Calculated properties

Compound	Space group	Functional	Bulk modulus [GPa]	experimental value
CaO3Zr	R3c, no. 161	MACE-MPA-0+D3(BJ) (machine-learned potential)	143	CaO3Zr (Pnma): bulk modulus = 154 GPa (high-pressure diffraction)
GaInSSe	Cm, no. 8	PET-OMat-S+D3(BJ) (machine-learned potential)	29	-
K2BeGeCl6	R3	PBEsol	8	-
NbPdZn2	P4/mmm	PBEsol	160	-
KRhSe2	R-3m, no. 166	PET-MAD-S 1.6 (machine-learned potential)	58	-
Cd3In2O6	R3m, no. 160	MACE-MPA-0 (machine-learned potential)	113	-
Al2Ir3Y	P6/mmm, no. 191	PBEsol	191	-
CaPb2Te3	P-3m1, no. 164	PBEsol	43	-
AgMgSc4	P4/mmm, no. 123	PET-OMat-S (machine-learned potential)	54	-
Al3AsBiGaP2	Cm, no. 8	GFN1-xTB (tight binding)	55	-
AuCu5Pt6	Immm, no. 71	MACE-MPA-0 (machine-learned potential)	173	-
GaIn2P2Sb	Cm, no. 8	PBEsol	60	-
LaPtNi3Pd	Imma	r2SCAN	159	-
Al4Co3Ni3Ta2	I4/mmm, no. 139	MACE-MPA-0 (machine-learned potential)	183	-
Sr4Zn4BiAs3F4	I4mm	PBEsol	55	-
AuSbSn2	R-3m, no. 166	PET-OMat-S (machine-learned potential)	56	-
SSe2Te3Zn6	P3m1, no. 156	MACE-MPA-0 (machine-learned potential)	48	-
Ba2SrIn2AsP3	Cm	MACE-MPA-0+D3(BJ) (machine-learned potential)	45	-
BaSrRu2Te2O12	C2	SevenNet-l3i5 (machine-learned potential)	84	-
AlIn5N4P2	P3m1, no. 156	PET-OMAD-S (machine-learned potential)	102	-
C2Ge5Sn3	Imm2, no. 44	PET-OMAD-S (machine-learned potential)	78	-
Zn3TeSe2	I212121	SevenNet-l3i5 (machine-learned potential)	58	-
AlLaO6W	P312, no. 149	PET-OMat-S (machine-learned potential)	139	-
RhZr	Cmcm, no. 63	PBEsol	177	-
Ta3VW4	P4/mmm, no. 123	PBEsol	262	-
HgPo	P3121, no. 152	PBEsol	26	-
HgS2Zn	Pna21, no. 33	PBEsol	69	-
BaPdTe	I41md, no. 109	PET-OMat-S (machine-learned potential)	51	-
CuPd3Pt2	P4/mmm, no. 123	PBEsol	226	-
Au3BiCa4	R-3m, no. 166	r2SCAN	42	-
Ba2NbO4	I4/mmm, no. 139	MACE-MPA-0 (machine-learned potential)	80	-
Al2GaInP3Sb	Amm2, no. 38	r2SCAN	74	-